Calculated properties

Within DFT (r2SCAN), S2Sc4Si in Cmcm, no. 63 is found to have a volume of 19.3 Å³/atom.
Sc2SnTe4 in R-3m was studied in r2SCAN+rVV10, where its volume equals 30.7 Å³/atom.
Within hybrid DFT (HSE06), Mg3N4W in Pmn2_1, no. 31 is found to have a volume of 12.8 Å³/atom.
In experiments on Mg (P63/mmc), the volume is 23.79 Å³/atom (diffraction). Within DFT (r2SCAN), hcp Mg in P63/mmc is found to have a volume of 22.4 Å³/atom.
Experiment gives B6Co21Sb2 (Fm-3m) a volume of 10.25 Å³/atom (diffraction). B6Co21Sb2 in Fm-3m, no. 225 was studied in DFT (r2SCAN), where its volume equals 10.0 Å³/atom.
Bi3S6Sc in R-3, no. 148 was studied in DFT (r2SCAN), where its volume equals 26.5 Å³/atom.
CsGdO3Zn in Cmcm, no. 63 was studied in DFT (r2SCAN), where its volume equals 18.6 Å³/atom.
Within r2SCAN+rVV10, Si7Sr5 in P2_1/m, no. 11 is found to have a volume of 25.1 Å³/atom.
FeMn2O5 in P2_1/m, no. 11 was studied in r2SCAN+U, where its volume equals 11.0 Å³/atom.
Sr2Pd2Au15 in R-3m was studied in DFT (r2SCAN), where its volume equals 19.6 Å³/atom.
Within DFT (r2SCAN), Ir3Ni2Sr in P6/mmm, no. 191 is found to have a volume of 16.2 Å³/atom.
Experimentally, BaMg2Ge2 (I4/mmm) has a volume of 24.71 Å³/atom (diffraction). Within DFT (r2SCAN), BaMg2Ge2 in I4/mmm is found to have a volume of 24.7 Å³/atom.